Simulation summary

DFT-PBEsol gives Ga4CdAs4Te (space group R3m, no. 160) (remark: without LO-TO splitting) a highest Γ-point phonon frequency of 258 cm^-1.

PET-OMAD-S (machine-learned potential) predicts that Cs4HgP2 (space group R-3m) (remark: without LO-TO splitting) has a highest Γ-point phonon frequency of 322 cm^-1.

DFT-PBEsol predicts that LiMgHgP (space group F-43m) (remark: without LO-TO splitting) has a highest Γ-point phonon frequency of 259 cm^-1.

DFT-HSE06 gives RbHI2 (space group I4/mcm) (on the lattice of CsHI2) (remark: without LO-TO splitting) a highest Γ-point phonon frequency of 664 cm^-1.

DFT-HSE06 predicts that B3 zinc oxide (remark: without LO-TO splitting) has a highest Γ-point phonon frequency of 389 cm^-1. In the lab, ZnO (P63mc) shows a highest zone-centre phonon of 552 cm⁻¹ (the silent B1 mode, at 10 K, by inelastic neutron scattering, on a single crystal).

PET-OMAD-S (machine-learned potential) gives the sodium indium gallium selenide Na2InGaSe4 (space group I-4, no. 82) (remark: without LO-TO splitting) a highest Γ-point phonon frequency of 246 cm^-1.

MACE-MPA-0 (machine-learned potential) predicts that the Zr-Zn compound Zr5Zn (space group P-62m, no. 189) (remark: without LO-TO splitting) has a highest Γ-point phonon frequency of 153 cm^-1.

DFT-PBEsol gives the aluminum antimonide Al7Sb (space group P-6m2, no. 187) (remark: without LO-TO splitting) a highest Γ-point phonon frequency of 277 cm^-1.